[r²SCAN] CsRbBr2F2 (I4mm), at 4 GPa (remark: without LO-TO splitting): highest zone-center phonon frequency = 310 cm⁻¹
[r²SCAN] TiMoSi4C6 (Pmm2): volume = 11.2 Å³ per atom
[HSE03] orthorhombic palladium monosilicide: lowest optical phonon at the zone centre (negative if imaginary) = 91.28 cm⁻¹
[GGA-PBEsol] V7Cr (I4/mmm), -1.5% biaxial strain parallel to (001): volume = 12.5 Å³ per atom
[optB88-vdW] LaCo2Ge2 (I4/mmm): lowest optical phonon at the zone centre (negative if imaginary) = 129.2 cm⁻¹
[GGA-PBEsol] Nb8TaW3 (C2/m): density = 12.03 g/cm³, mean distance to the nearest neighbour = 2.775 Å, lattice constant a = 9.129 Å, lattice constant b = 9.146 Å, lattice constant c = 5.381 Å, β of the conventional cell = 115.0 °
[MGGAC] 6H-silicon carbide (P6_3mc), ε_biax = +1% in the (10-10) plane, all other strains zero: calculated band gap = 2.66 eV [experiment: unstrained SiC (6H, P63mc): band gap = 3.02 eV]
[r²SCAN] YCuTeS (Cm): hole mass (harmonic mean over directions) = 0.338 m_e, shear modulus (Hill average) = 30.78 GPa, Young's modulus (Hill average) = 79.66 GPa, highest zone-centre vibration of the computed cell = 289.1 cm⁻¹, energy of mixing from YCuS2 and YCuTe2 in the P3m1 structure = 39.94 meV/atom, Poisson's ratio (Hill average) = 0.294
[r2SCAN+D3(BJ)] ZrSe2 (P63/mmc) (remark: doubtful: the gap is so narrow that the bands may be crossed or inverted): calculated smallest direct gap = 0.964 eV [experiment: ZrSe2 (P-3m1): smallest direct gap = 1.61 eV]
[GGA-PBEsol] MgCuAl (I4mm) (remark: without LO-TO splitting): highest zone-center phonon frequency = 283 cm⁻¹
[DFT-LDA] Tl3H2F (Immm), at 1.5 GPa: density of states within about 0.2 eV of the Fermi level = 0.161 states/eV per atom
[GGA-PBEsol] LaCuGa2 (R-3m): lowest optical phonon at the zone centre (negative if imaginary) = 94.37 cm⁻¹, resistivity from phonons at 300 K (in the basal plane) = 22.94 μΩ cm, resistivity from phonons at 300 K (along c) = 51.58 μΩ cm, electron-phonon coupling constant λ = 0.480, electrons' mean free path at 300 K = 5.709 nm
[WC] Cs2PdH6 (Fm-3m): mean electron effective mass = 1.06 electron masses
[GGA-PBEsol] TaNb3Au2 (Amm2): bulk modulus = 196 GPa
[r²SCAN] yttrium oxide (Pbcn), at 15 GPa: lowest optical phonon at the zone centre (negative if imaginary) = 89.59 cm⁻¹, mean electronic relative permittivity = 4.043, long-wavelength refractive index (mean over directions) = 2.011 [experiment: Y2O3 (Ia-3) at ambient pressure: electronic permittivity = 3.72 (square of refractive index), refractive index = 1.92 (at 589 nm)]
[r²SCAN] Li3CeBi2 (P-3m1), +1.5% biaxial strain parallel to (10-10) (remark: without LO-TO splitting): highest zone-center phonon frequency = 350 cm⁻¹